Formula  Space group  System  Theory  Remark  Theoretical band gap [eV]  lab value
tetragonal ordered Hf0.5Zr0.5O2 (110)  #88  film 7.2 angstroms in thickness  PBE  -  3.64  -
Cu3TaTe4  P-43m  -  PBEsol  -  1.04  -
rhombohedral Al4GaP4As (11-20)  #160  film 5.8 angstroms in thickness  HSE06  -  1.10  -
cubic NiMoSi  #216  -  BLYP  -  0.00  -
w-boron nitride (11-20)  -  film 7.7 angstroms in thickness  PBEsol  -  3.90  bulk BN (phase not stated): band gap = 6.4 eV (300 K, indirect)
monoclinic ordered In0.25Ga0.75Se  #8  2D sheet, layer count 1  r2SCAN+D3(BJ)  -  2.27  -
rhombohedral AlBiO3  #160  -  PBE0@PBE  -  4.70  -
2H-tungsten ditelluride  #194  2D sheet, number of layers: 2  rev-vdW-DF2  -  1.02  WTe2 (1T'): band gap = 0.06 eV (monolayer, film, epitaxial, approximate, spin-orbit gap, STS and ARPES)
MnReS4  P-1  sheet, 1 layer  vdW-DF-C09  -  1.00  -
orthorhombic Pt2SrBaSb6  #38  -  r²SCAN  -  0.00  -
monoclinic V4Ta  #12  -  PBE  -  0.00  -
Tl4SeS3  Fmm2  -  r²SCAN  -  0.69  -
monoclinic GaAl3B2P6  #6  -  HSE06@PBE  -  1.64  -
tetragonal NbN (niobium nitride)  #109  (110)-oriented surface, film 6.1 angstroms in thickness  PBEsol  doubtful: the gap is so narrow that the bands may be crossed or inverted  0.13  bulk NbN (Fm-3m): band gap = 0 eV (a metal, no gap)
trigonal AlIn2As3  #156  -  HSE06@PBE  -  0.90  -
monoclinic ordered GaP0.5As0.5 (100)  #12  film 13.1 angstroms in thickness  PBEsol+D3(BJ)  doubtful: the gap is so narrow that the bands may be crossed or inverted  0.04  bulk GaP0.5As0.5 (alloy, F-43m): band gap = 2.05 eV
orthorhombic PbAu2P2  #63  -  PBE  -  0.00  -
tetragonal ordered Ba0.5Sr0.5O  #123  -  WC  -  2.23  -
Ga4In4Se5S3  -  2D sheet  HSE03  -  2.21  -
cotunnite-type calcium hydride (010)  -  film 3.5 angstroms in thickness  HSE06  -  4.52  -
monoclinic Cu6Ni (100)  #12  film 8.3 angstroms in thickness  LDA  -  0.00  -
monoclinic Al2In2PAs3 (010)  #8  film 6.2 angstroms in thickness  PBE0@PBE  -  1.62  -
Ga4Se3S  Cm  sheet, 4 layers  HSE06@PBE  -  2.08  -
6H-lead iodide  -  2D sheet, layer count 1  HSE06@PBE  -  3.26  PbI2 (R-3m): band gap = 2.8 eV (film, 2 layers, scanning tunnelling spectroscopy)